Computed values

cubic Au₂P (Fd3̄m, cubic); DFT-PBE; volumetric mass density: 12.22 g/cm^3; mean nearest-neighbour (NN) spacing: 2.891 Å; unit-cell edge length a: 7.731 Å; P-site bond length averaged over the 16 nearest neighbours: 3.241 Å
hexagonal MgSnS₂ (P6̄m2, hexagonal); rev-vdW-DF2; volumetric mass density: 2.919 g/cm^3; mean nearest-neighbour (NN) spacing: 2.508 Å; unit-cell edge length a: 4.029 Å; c-axis length: 16.77 Å; Mg-site bond length averaged over the 3 nearest neighbours: 2.339 Å
monoclinic Zr₂NbHfSi₄ (Pm, monoclinic); DFT (r2SCAN); volumetric mass density: 6.982 g/cm^3; mean nearest-neighbour (NN) spacing: 2.563 Å; unit-cell edge length a: 5.229 Å; lattice parameter b: 3.760 Å; c-axis length: 6.848 Å; ∠(a, c) of the conventional cell: 90.79 degrees
rhombohedral ScB₄N₅ (R3m, rhombohedral); DFT-PBE; volumetric mass density: 3.595 g/cm^3; mean nearest-neighbour (NN) spacing: 1.608 Å; unit-cell edge length a: 2.697 Å; c-axis length: 34.80 Å; Sc-site bond length averaged over the 4 nearest neighbours: 1.994 Å
orthorhombic Pt₂Si (Pnma, orthorhombic); DFT-PBEsol; volumetric mass density: 16.01 g/cm^3; mean nearest-neighbour (NN) spacing: 2.361 Å; unit-cell edge length a: 6.433 Å; lattice parameter b: 3.645 Å; c-axis length: 7.402 Å; Pt-site bond length averaged over the 13 nearest neighbours: 2.842 Å [experimental value: Pt2Si (α, ZrH2 type, I4/mmm): density = 15.196 g/cm³ (at 34 at.% Si, X-ray density)]
hexagonal Hf₃Mo₂Ga₃ (P6₃/mcm, hexagonal); DFT (LDA); volumetric mass density: 11.63 g/cm^3; mean nearest-neighbour (NN) spacing: 2.669 Å; unit-cell edge length a: 7.700 Å; c-axis length: 5.208 Å; Mo-site bond length averaged over the 8 nearest neighbours: 2.669 Å
Cd2AgIn (F-43m); DFT-PBEsol; volumetric mass density: 8.933 g/cm^3; mean nearest-neighbour (NN) spacing: 3.001 Å; unit-cell edge length a: 6.930 Å; Cd-site bond length averaged over the 8 nearest neighbours: 3.001 Å
rhombohedral Cd₂SSe (R3̄m, rhombohedral); DFT-PBEsol; volumetric mass density: 6.690 g/cm^3; mean nearest-neighbour (NN) spacing: 2.734 Å; unit-cell edge length a: 3.888 Å; c-axis length: 19.10 Å; Cd-site bond length averaged over the 6 nearest neighbours: 2.752 Å
ZrTaNb4N6 (P3m1); DFT-PBE; volumetric mass density: 9.162 g/cm^3; mean nearest-neighbour (NN) spacing: 2.211 Å; unit-cell edge length a: 3.149 Å; c-axis length: 15.36 Å; Zr-site bond length averaged over the 6 nearest neighbours: 2.279 Å
cubic K₃TeF (Pm3̄m, cubic), -2.4% isotropic strain within the (001) plane; DFT-PBEsol; volumetric mass density: 3.192 g/cm^3; mean nearest-neighbour (NN) spacing: 2.778 Å; shortest F nearest-neighbour distance: 2.548 Å; longest center-to-vertex distance in the F coordination polyhedron: 2.642 Å; lattice strain perpendicular to the (001) planes: 1.203 %
trigonal MoGeC₂ (P3m1, trigonal); DFT-PBEsol; volumetric mass density: 6.524 g/cm^3; mean nearest-neighbour (NN) spacing: 1.976 Å; unit-cell edge length a: 3.187 Å; c-axis length: 11.14 Å; Ge-site bond length averaged over the 4 nearest neighbours: 1.972 Å
cubic MgGdCo₄ (F4̄3m, cubic); DFT-PBEsol (remark: not the ground state); volumetric mass density: 8.368 g/cm^3; mean nearest-neighbour (NN) spacing: 2.579 Å; unit-cell edge length a: 6.919 Å; Co-site bond length averaged over the 6 nearest neighbours: 2.446 Å
tetragonal PbTiO₃ (I4/mcm, tetragonal); DFT-PBEsol; volumetric mass density: 8.351 g/cm^3; mean nearest-neighbour (NN) spacing: 2.105 Å; unit-cell edge length a: 5.537 Å; c-axis length: 7.864 Å; Pb-site bond length averaged over the 8 nearest neighbours: 2.719 Å [experimental value: PbTiO3 (tetragonal, P4mm): density = 7.95 g/cm³ (single crystal, 293 K)]
B20 RhSn, -1% [110] uniaxial strain; DFT (r2SCAN); volumetric mass density: 10.75 g/cm^3; mean nearest-neighbour (NN) spacing: 2.689 Å; shortest Rh nearest-neighbour distance: 2.684 Å; longest center-to-vertex distance in the Rh coordination polyhedron: 3.192 Å; mean lateral strain ε_lat: 0.335 %
hexagonal KSe (P6̄2m, hexagonal); DFT-PBEsol; volumetric mass density: 2.920 g/cm^3; mean nearest-neighbour (NN) spacing: 2.859 Å; unit-cell edge length a: 8.887 Å; c-axis length: 5.889 Å; d_avg (Se site to first-shell neighbours): 2.422 Å
delafossite CuGaO₂; DFT (r2SCAN); volumetric mass density: 6.302 g/cm^3; mean nearest-neighbour (NN) spacing: 1.884 Å; unit-cell edge length a: 2.966 Å; c-axis length: 17.15 Å; Ga-site bond length averaged over the 6 nearest neighbours: 1.987 Å [experimental value: density = 6.034 g/cm³ (X-ray), a = 3.028, c = 17.112 Å (diffraction)]
hexagonal TaMoO₄ (P6̄m2, hexagonal); rev-vdW-DF2; volumetric mass density: 7.897 g/cm^3; mean nearest-neighbour (NN) spacing: 2.060 Å; unit-cell edge length a: 2.896 Å; c-axis length: 9.867 Å; O-site bond length averaged over the 3 nearest neighbours: 2.060 Å
tetragonal OsPt₂Ni (P4/mmm, tetragonal); DFT-PBEsol; volumetric mass density: 19.42 g/cm^3; mean nearest-neighbour (NN) spacing: 2.675 Å; unit-cell edge length a: 3.783 Å; c-axis length: 3.818 Å; Os-site bond length averaged over the 12 nearest neighbours: 2.683 Å
orthorhombic Fe₂CoNi (Pmmm, orthorhombic); DFT-PBEsol; volumetric mass density: 8.818 g/cm^3; mean nearest-neighbour (NN) spacing: 2.472 Å; unit-cell edge length a: 2.490 Å; lattice parameter b: 3.469 Å; c-axis length: 5.000 Å; Ni-site bond length averaged over the 12 nearest neighbours: 2.483 Å
tetragonal NaBiSe₂ (P4/mmm, tetragonal); DFT (r2SCAN); volumetric mass density: 6.268 g/cm^3; mean nearest-neighbour (NN) spacing: 2.887 Å; unit-cell edge length a: 4.230 Å; c-axis length: 5.774 Å; Se-site bond length averaged over the 6 nearest neighbours: 2.956 Å [experimental value: NaBiSe2 (NaCl type, disordered cations, Fm-3m): density = 6.4 g/cm³ (powder, pycnometer)]
cubic CuGa₅Se₈ (F4̄3m, cubic); DFT (r2SCAN); volumetric mass density: 5.713 g/cm^3; mean nearest-neighbour (NN) spacing: 2.463 Å; unit-cell edge length a: 10.67 Å; d_avg (Ga site to first-shell neighbours): 2.580 Å
trigonal Al₄NbC₄ (P3̄m1, trigonal); DFT-PBE; volumetric mass density: 3.987 g/cm^3; mean nearest-neighbour (NN) spacing: 2.023 Å; unit-cell edge length a: 3.312 Å; c-axis length: 21.82 Å; Nb-site bond length averaged over the 6 nearest neighbours: 2.310 Å
orthorhombic TaNbS₅ (Amm2, orthorhombic); DFT-PBEsol; volumetric mass density: 4.323 g/cm^3; mean nearest-neighbour (NN) spacing: 2.371 Å; unit-cell edge length a: 4.725 Å; lattice parameter b: 4.857 Å; c-axis length: 14.53 Å; d_avg (S site to first-shell neighbours): 2.395 Å
BiSbSe3 (C2/m); PBE+D3(BJ); volumetric mass density: 7.085 g/cm^3; mean nearest-neighbour (NN) spacing: 2.715 Å; unit-cell edge length a: 14.58 Å; lattice parameter b: 3.995 Å; c-axis length: 9.158 Å; ∠(a, c) of the conventional cell: 93.70 degrees
trigonal NaAgCl₂ (P3̄m1, trigonal); DFT (r2SCAN); volumetric mass density: 3.888 g/cm^3; mean nearest-neighbour (NN) spacing: 2.780 Å; unit-cell edge length a: 3.950 Å; c-axis length: 19.13 Å
trigonal In₂CoSn (P3m1, trigonal); DFT-PBE; volumetric mass density: 7.576 g/cm^3; mean nearest-neighbour (NN) spacing: 2.812 Å; unit-cell edge length a: 3.340 Å; c-axis length: 9.241 Å; Co-site bond length averaged over the 6 nearest neighbours: 2.648 Å
rhombohedral CdS (R3m, rhombohedral); DFT (r2SCAN); volumetric mass density: 4.711 g/cm^3; mean nearest-neighbour (NN) spacing: 2.547 Å; unit-cell edge length a: 4.163 Å; c-axis length: 50.90 Å; shortest Cd nearest-neighbor distance: 2.546 Å [experimental value: CdS (hexagonal, P63mc): density = 4.82 g/cm³ (298 K)]
trigonal PtAl₂ (P3̄m1, trigonal); DFT-PBEsol; volumetric mass density: 9.033 g/cm^3; mean nearest-neighbour (NN) spacing: 2.602 Å; unit-cell edge length a: 2.916 Å; c-axis length: 6.215 Å; Pt-site bond length averaged over the 6 nearest neighbours: 2.602 Å [experimental value: PtAl2 (Fm-3m): density = 7.963 g/cm³ (X-ray)]
trigonal Ga₆N₅P (P3m1, trigonal); DFT-PBEsol; volumetric mass density: 5.699 g/cm^3; mean nearest-neighbour (NN) spacing: 1.980 Å; unit-cell edge length a: 3.273 Å; c-axis length: 16.31 Å; d_avg (Ga site to first-shell neighbours): 1.977 Å
cubic ErYGaCd (F4̄3m, cubic); DFT-PBEsol; volumetric mass density: 7.735 g/cm^3; mean nearest-neighbour (NN) spacing: 3.126 Å; unit-cell edge length a: 7.220 Å; Ga-site bond length averaged over the 8 nearest neighbours: 3.126 Å
hexagonal InN (P6₃/mmc, hexagonal); DFT-PBEsol; volumetric mass density: 8.268 g/cm^3; mean nearest-neighbour (NN) spacing: 2.349 Å; unit-cell edge length a: 3.255 Å; c-axis length: 5.641 Å; shortest In nearest-neighbor distance: 2.349 Å [experimental value: InN (wurtzite, P63mc): density = 6810 kg/m³ (300 K)]
hexagonal SnC (P6₃/mmc, hexagonal); DFT-PBEsol; volumetric mass density: 6.959 g/cm^3; mean nearest-neighbour (NN) spacing: 2.136 Å; unit-cell edge length a: 3.700 Å; c-axis length: 5.261 Å; Sn-site bond length averaged over the 5 nearest neighbours: 2.334 Å